Calculated properties

When Nb₂ZrZnO₈ (P2) is calculated with r²SCAN+rVV10, the formation energy from the elements is -2.95 eV atom⁻¹.
When PbTeO3 (Cc) is calculated with r²SCAN, static, by perturbation theory, the powder d_eff in the static limit is 3.62 pm/V and the zero-frequency NLO coefficient d for co-polarized fields, maximized over direction is 5.53 pm/V.
When TiRaN₂ (P4/nmm) is calculated with DFT-r2SCAN, the D_calc is 7.43 g/cm3, the energy relative to the most stable decomposition products is -107 meV/atom and the E_coh per atom is 5.32 eV atom⁻¹.
We ran phonons alone in PBEsol, with the spins held in order, at 300 K on Fe2NiSi (F-43m) and found that its phonon-limited electrical resistivity at 300 K is 10.67 uOhm cm and its electron mean free path due to electron-phonon scattering at 300 K is 10.6 nm.
We ran DFT-r2SCAN on Tl₁₂PdY₄ (Im-3m) and found that its formation energy from the elements is -0.25 eV atom⁻¹.
We ran DFT-HSE06 on ZrRhSb (Pnma) and found that its theoretical band-gap energy is 0.00 eV.
We ran DFT-HSE06 on WZnO₄ (P2/c) and found that its volume is 11.1 Å³/atom. When it is measured, the volume is 11.03 Å³/atom (diffraction).
When MoSe₂ (C2/m) is calculated with r²SCAN+rVV10, the formation energy from the elements is -0.64 eV atom⁻¹. When MoSe2 (P63/mmc) is measured, the formation enthalpy is -234.4 kJ/mol (298 K, fluorine combustion calorimetry).
When SnCdPt (Pnma) is calculated with DFT-r2SCAN, the magnetization M is 0.00 μ_B/atom.
When TiMgK₂O₄ (P2/m) is calculated with DFT-HSE06, the magnetization M is 0.00 μ_B/atom.
When Cs₂O (P-3m1) is calculated with the Bethe-Salpeter equation (on r²SCAN's bands), the Bethe-Salpeter binding energy Eb of the first singlet exciton is 0.362 eV, the splitting between the lowest singlet and the lowest bright exciton is 0.000 meV, the total oscillator strength per unit volume of the lowest-energy bright exciton is 0.66 per nm³ and the ΔEST is 12.1 meV.
We ran r²SCAN, of the electrons alone, at long wavelengths on ScBiO₃ (R3m) and found that its RI is 2.187 and its Δn is 0.074.
When TlPb2BiTe4 (C2/m) is calculated with DFT-r2SCAN, the ε∞ is 23.61.
When PdNb₉ (R-3m) (wavelength: 633, thickness: 10) is calculated with DFT-r2SCAN, the yellowness (b*) is 6, the C* is 6, the solar absorptivity of a planar surface is 29 %, the visible light transmittance of a film 10 nm thick is 19 %, the spectral width of the hyperbolic region is 0.00 eV and the polarization contrast in reflectance at 633 nm is 8 points.
When Lu₂C₂IBr (Cm) is calculated with r²SCAN+rVV10, the D_calc is 7.49 g/cm3, the energy relative to the most stable decomposition products is 37 meV/atom, the E_coh per atom is 5.68 eV atom⁻¹ and the density of states at the Fermi level is 0.25 per eV per atom.
When Cs2LiIrI6 (Fm-3m) is calculated with DFT-HSE06, the theoretical band-gap energy is 1.76 eV.
We ran HSE06, of the electrons alone, at long wavelengths on MgRa₂F₆ (Fm-3m) and found that its Δn is 0.000 and its RI is 1.530.
When SnGaAgS₄ (I-4) is calculated with DFT-r2SCAN, the formation energy from the elements is -0.55 eV atom⁻¹.
When PdAgCs₂I₅ (Pmm2) is calculated with DFT-HSE06, the theoretical smallest valence-to-conduction band separation at the same k-point is 1.75 eV.
When SbPO₄ (P2₁/m) is calculated with DFT-HSE06 (remark: without LO-TO splitting), the top zone-centre optical mode is 1124 cm^-1. Experiment gives it a highest zone-centre phonon of 1053 cm⁻¹ (monoclinic layered, powder, 300 K, Raman scattering).
When CuLuSrTe₃ (Cmcm) is calculated with DFT-HSE06, the theoretical smallest valence-to-conduction band separation at the same k-point is 1.53 eV.
When Na₃SbS₃ (R3c) is calculated with r²SCAN+rVV10, the D_calc is 3.00 g/cm3 and the E_coh per atom is 3.25 eV atom⁻¹.
We ran DFT-HSE06 on ordered In₀.₅Ga₀.₅S (P6₃mc) and found that its theoretical band-gap energy is 2.06 eV.
When B₂S₃ (P2₁/c) is calculated with r²SCAN+rVV10, the magnetization M is 0.00 μ_B/atom.